DFT results

[DFT (PBEsol)] Pt3Cu3SnSb (#25): enthalpy of formation = -0.11 eV/atom
[DFT (PBE)] Rb2Sn2O5 (#123), ε_[100] = -2.4%, uniaxial: lattice parameter c = 9.366 Å, ρ_calc = 5.376 g/cm3, mean nearest-neighbour (NN) spacing = 2.232 Å, shortest Sn nearest-neighbour distance = 2.031 Å, d_max from Sn to its first coordination shell = 2.073 Å, avg. transverse strain ε_T = 1.020 %
[PET-MAD-S 1.6+D3(BJ) (machine-learned potential)] Hf2Pt2Se3S5, sheet, +1.5% biaxial strain in its plane: strain-induced change in total energy = 3.166 meV atom⁻¹, average in-plane stress (tensile positive) = 0.932 N/m
[DFT (PBEsol)] BaSr2Sn3O9 (#123), under biaxial strain of +3% in the (001) plane, other dimensions fixed (remark: doubtful): hole effective mass (harmonic mean over directions) = 1.099 m0
[PET-OMat-S (machine-learned potential)] Ta2O5 (Pmm2): average volume per atom = 12.8 Å3/atom; vs experimental value: Ta2O5 (Pmmm): volume 12.73 Å³/atom (diffraction)
[DFT (LDA)] Sc2AlN3 (#146): CBM effective mass = 0.60 m0
[DFT (PBE)] NbWSSe3 (#156), under biaxial strain of +2% in the (0001) plane, other dimensions fixed: near-Fermi-level density of states (DOS, window half-width ≈ 0.2 eV) = 0.504 states/eV per atom
[SCAN] HfMoTi2O8 (#35): maximum local spin moment = 1.463 μB